First-principles data

2H-Si$_{0.5}$Ge$_{0.5}$; DFT-r2SCAN; V/N: 21.5 Å3/atom
GaAlNP [P3m1]; vdW-DF-cx; V/N: 15.9 Å3/atom
Heusler FeCo$_2$Ge; DFT-PBEsol; V/N: 11.4 Å3/atom
Pd$_3$Cu [Cmmm], (001) biaxial strain, ε = -1.6%; DFT-PBEsol; V/N: 13.7 Å3/atom
brookite TiO2 [Pbca]; SevenNet-l3i5 (machine-learned potential); V/N: 11.0 Å3/atom; vs experiment: volume = 10.72 Å³/atom (diffraction)
LuNi2B2C [I4/mmm]; PW91; V/N: 10.6 Å3/atom
wurtzite InAs, (11-20) biaxial strain, ε = -1.2%; SevenNet-l3i5 (machine-learned potential); V/N: 29.2 Å3/atom; vs experiment: unstrained InAs (F-43m): volume = 27.79 Å³/atom (diffraction)
LiH$_2$N [I-4]; MACE-MPA-0+D3(BJ) (machine-learned potential); V/N: 7.8 Å3/atom; vs experiment: volume = 8.15 Å³/atom (diffraction)
Al2AsSb [P-4m2], P222 order; SevenNet-0 (machine-learned potential); V/N: 26.5 Å3/atom
LuTaO$_4$ [Cmmm]; optB88-vdW; V/N: 13.0 Å3/atom; vs experiment: LuTaO4 (P2/c): volume = 11.92 Å³/atom (diffraction)
ordered In$_{0.5}$Ga$_{0.5}$As [P3m1], (11-20) biaxial strain, ε = -0.75%; PET-OMat-S+D3(BJ) (machine-learned potential); V/N: 25.6 Å3/atom
ZnS [P6$_3$mc], (0001) biaxial strain, ε = -0.8%; DFT-PBEsol; V/N: 19.0 Å3/atom; vs experiment: unstrained ZnS (4-layer polytype, P63mc): volume = 19.81 Å³/atom (diffraction)